Calculated properties

According to MS-B86bl, I substituting for Se (site 2 of 3) in Cd5Zn2Se3Te4 (R3m) (1 in 9) (remark: doubtful) has a computed widest gap near the Fermi level of 0.345 eV.

At the PBEsol+U level, Hf_Ag in tetragonal AgInS₂ (1 in 8) shows a computed widest gap near the Fermi level of 0.275 eV and a computed gap between filled and empty levels of 0.000 eV. Experimentally, undoped AgInS2 (chalcopyrite, I-42d) has a band gap of 1.9 eV.

At the HSE06 level, Sb_Zn in Hg₃ZnS₄ (P-43m) (1 in 4) shows a computed widest gap near the Fermi level of 1.002 eV and a computed gap between filled and empty levels of 0.000 eV.

According to GFN1-xTB (tight binding), Se_S (3-fold site) in Chevrel-phase Mo₃S₄ (1 in 16) has a computed widest gap near the Fermi level of 0.497 eV and a computed gap between filled and empty levels of 0.000 eV. When undoped Mo3S4 (Mo6PbS8 type, R-3) is measured, the band gap is 0 eV (a metal, no gap).

At the r2SCAN level, AlBN2 (P-4m2) shows a computed widest gap near the Fermi level of 3.222 eV and a computed gap between filled and empty levels of 3.222 eV.

According to HSE06, Cd substituting for Ga in OsGa2 (Fddd) (1 in 24) has a computed widest gap near the Fermi level of 1.074 eV and a computed gap between filled and empty levels of 0.000 eV.

According to r2SCAN+rVV10, a neutral S-on-Te antisite (site 2 of 3) in Ga8Te3Se4S (Pm) (32-atom cell) has a computed widest gap near the Fermi level of 1.063 eV and a computed gap between filled and empty levels of 1.063 eV.

According to PBEsol, Na₄NiTeO₆ (P-1) has a computed widest gap near the Fermi level of 1.207 eV and a computed gap between filled and empty levels of 1.207 eV.

According to HSE06, Sb_Bi in BiTaO₄ (Pnc2) (1 in 4) has a computed widest gap near the Fermi level of 4.017 eV and a computed gap between filled and empty levels of 4.017 eV. Experiment gives undoped BiTaO4 (phase not stated) a band gap of 2.7 eV.

According to HSE06, Se substituting for O (1-fold site) in Bi2SiO5 (Cmc21) (1 in 20) has a computed widest gap near the Fermi level of 3.397 eV and a computed gap between filled and empty levels of 3.397 eV.

According to AM05, Vac_Al[0] (site 1 of 2) in Sc₃Ga₃Al₂N₈ (P-4) (32-atom cell) (remark: doubtful: the cell, or its vacuum, may be too small for this result) has a computed widest gap near the Fermi level of 1.919 eV.

According to r2SCAN+rVV10, Fe substituting for Co in HCoOCl (P63mc) (12.5% Fe) (remark: doubtful: the run may have ended in a false, metastable or unconverged electronic or spin state) has a computed widest gap near the Fermi level of 1.323 eV and a computed gap between filled and empty levels of 0.000 eV.

At the HSE12s level, Au_Al in monoclinic AlNbO₄ (1 in 6) shows a computed widest gap near the Fermi level of 3.680 eV and a computed gap between filled and empty levels of 3.680 eV.

At the r2SCAN level, Sb substituting for Te (site 1 of 2) in BaCu2Te2 (Pnma) (1 in 16) shows a computed widest gap near the Fermi level of 0.722 eV and a computed gap between filled and empty levels of 0.000 eV.

At the HSE06 level, Ni substituting for Al in GdAlO3 perovskite (Pnma) (1 in 8) (remark: doubtful) shows a computed widest gap near the Fermi level of 2.534 eV. Experiment gives undoped GdAlO3 (Pnma) an optical gap of 7.08 eV (host exciton energy).

At the GAM level, Na_Hf in tetragonal SrHfO₃ (25% Na) shows a computed widest gap near the Fermi level of 3.315 eV and a computed gap between filled and empty levels of 0.000 eV. Measurements on undoped SrHfO3 (cubic perovskite, Pm-3m) find a band gap of 6.1 eV.

According to DD-r2SCANH, Ge_P in PH₄I (P4/nmm) (1 in 8) (remark: doubtful: the k-mesh, or the interpolation on it, may be too coarse) has a computed widest gap near the Fermi level of 5.183 eV.

At the GW (G0W0@r2SCAN) level, Hg substituting for Cd (site 4 of 4) in Cd4Zn4SSe7 (Pm) (1 in 8) shows a computed widest gap near the Fermi level of 1.566 eV and a computed gap between filled and empty levels of 1.566 eV.

At the PBEsol+D3(BJ) level, rhombohedral beta-CuCNS shows a computed widest gap near the Fermi level of 2.269 eV and a computed gap between filled and empty levels of 2.269 eV. In experiments on it, the band gap is 3.6 eV (beta, hexagonal (rhombohedral), powder, UV-visible absorption).

At the HSE06 level, In_Na[0] in NaCd₂InS₄ (I-42m) (32-atom cell) shows a computed widest gap near the Fermi level of 1.414 eV and a computed gap between filled and empty levels of 0.476 eV.

According to HSE06, a neutral Sn-on-Na antisite in Na2SnF6 (P-31m) (27-atom cell) has a computed widest gap near the Fermi level of 4.362 eV and a computed gap between filled and empty levels of 0.000 eV.

At the LDA level, Si_Ga in α-Ga₂O₃ (R-3c) (1 in 16) shows a computed widest gap near the Fermi level of 2.553 eV and a computed gap between filled and empty levels of 0.000 eV. Experimentally, undoped Ga2O3 (α, corundum, R-3c) has a band gap of 5.1 eV.

According to HSE06, O_N (4-fold site) in NaN₃ (R-3m) (1 in 39) (remark: doubtful: the cell's symmetry or starting geometry may have kept it from a lower structure) has a computed widest gap near the Fermi level of 3.447 eV and a computed gap between filled and empty levels of 1.722 eV.

According to vdW-DF2, ZnS (P3m1) has a computed widest gap near the Fermi level of 2.061 eV and a computed gap between filled and empty levels of 2.061 eV. In experiments on ZnS (sphalerite, F-43m), the band gap is 3.6 eV.